Calculated properties

## Li₂GeTeO₆ (R3)
r²SCAN+rVV10 results
bulk modulus: 99 GPa

## Ti₃VC₂N₂ (R3̄m)
r²SCAN results
bulk modulus: 292 GPa

## W₂Ni₃Si (R3̄m)
r²SCAN results
bulk modulus: 291 GPa

## LuB₃O₆ (R3)
r²SCAN results
bulk modulus: 186 GPa

## K2NiF4-type Ca2SiO4 (I4/mmm)
r²SCAN results
bulk modulus: 172 GPa
lab value: Ca2SiO4 (P21/c): bulk modulus 103 GPa (powder)

## TiNbAlB₆ (P6̄m2), nonmagnetic calculation
r²SCAN results
bulk modulus: 257 GPa

## Hf₂Cu₅In (R3̄m)
r²SCAN results
bulk modulus: 144 GPa

## AgReS₄ (I222)
r²SCAN+rVV10 results
bulk modulus: 20 GPa

## ScRhSi (Pnma)
r²SCAN results
bulk modulus: 159 GPa

## LaCo2As2 (I4/mmm)
r²SCAN results
bulk modulus: 100 GPa

## ordered Na₀.₅Li₀.₅N₃ (C2/m)
r²SCAN results
bulk modulus: 32 GPa

## Lu7Pd2Te2 (Imm2)
r²SCAN results
bulk modulus: 70 GPa

## LuZnSi (P6̄m2)
r²SCAN results
bulk modulus: 97 GPa

## Li2SrCaBi2 (P-3m1)
r²SCAN results
bulk modulus: 33 GPa

## Ca₃Gd₂Nb₅N₁₀ (R3̄m)
r²SCAN results
bulk modulus: 215 GPa

## LiLuCd₂ (Fm3̄m)
r²SCAN results
bulk modulus: 51 GPa